{"formula": "monoclinic H4CoO2Cl2", "sg": "No. 12", "case": "Ni-for-Co substitution (Ni(Co)), 1 in 4", "xc": "r2SCAN", "net spin moment of the cell [μB]": 11, "largest spin moment on one atom [μB]": 2.665}
{"formula": "triclinic Sn2Ge5Si5", "sg": "No. 1", "case": "neutral Si-on-Sn antisite (Si(Sn)) (site 2 of 2), 36-atom cell, from the pure elements", "xc": "PW91", "remark": "doubtful: it includes the strain energy of another functional's geometry", "formation energy [eV]": -0.69}
{"formula": "triclinic Zn4Mg3S6Se", "sg": "No. 1", "xc": "PBEsol", "lattice constant a [Å]": 3.888, "lattice constant b [Å]": 6.756, "lattice constant c [Å]": 11.76}
{"formula": "tetragonal ordered Ta0.5Nb0.5C(110) surface", "sg": "No. 123", "case": "8.9 Å film", "xc": "PBE", "remark": "doubtful", "density of states within about 0.2 eV of the Fermi level [states/eV per atom]": 0.421}
{"formula": "monoclinic ordered Mg0.5Zn0.5WO4", "sg": "No. 3", "case": "neutral W vacancy (V(W)) (site 2 of 2), 24-atom cell, from the pure elements", "xc": "PBE", "remark": "doubtful", "formation energy [eV]": 17.08}
{"formula": "Ga4Se3S", "sg": "P3m1", "xc": "HSE06@PBE", "theoretical widest gap near the Fermi level [eV]": 1.693, "theoretical gap between filled and empty levels [eV]": 1.693}
{"formula": "monoclinic Si5C3Ge2(100) surface", "sg": "No. 5", "case": "7.6 Å film", "xc": "PET-MAD-S 1.6 (machine-learned potential)", "remark": "doubtful: the cells may differ in a second way, such as a distortion that only some of them made, so their differences needn't come from the stated change", "surface energy [J/m²]": 1.66}
{"formula": "Bi2Se", "sg": "P-3m1", "xc": "r2SCAN+D3(BJ)-ATM", "remark": "doubtful", "density of states within about 0.4 eV of the Fermi level [states/eV per atom]": 0.421}
{"formula": "NiAs-type NiBi(10-10) surface", "sg": "No. 194", "case": "3.6 Å film", "xc": "PBE", "remark": "doubtful: it includes the strain energy of another functional's geometry", "surface energy [J/m²]": 0.61}
{"formula": "tetragonal Al5Ni3", "sg": "No. 123", "case": "neutral Ni vacancy (V(Ni)) (site 3 of 3), 32-atom cell", "xc": "optB88-vdW", "density of states within about 0.4 eV of the Fermi level [states/eV per atom]": 0.314}
{"formula": "Bi2Sb4Se6Te3", "sg": "C2/m", "case": "sheet, 1 layer", "xc": "r2SCAN+D3(BJ)", "theoretical smallest direct gap [eV]": 1.163}
{"formula": "trigonal Te", "sg": "No. 152", "xc": "SevenNet-0+D3(BJ) (machine-learned potential)", "remark": "doubtful", "volume [Å³ per atom]": 31.0, "experimental value": "volume = 33.77 Å³/atom (diffraction)"}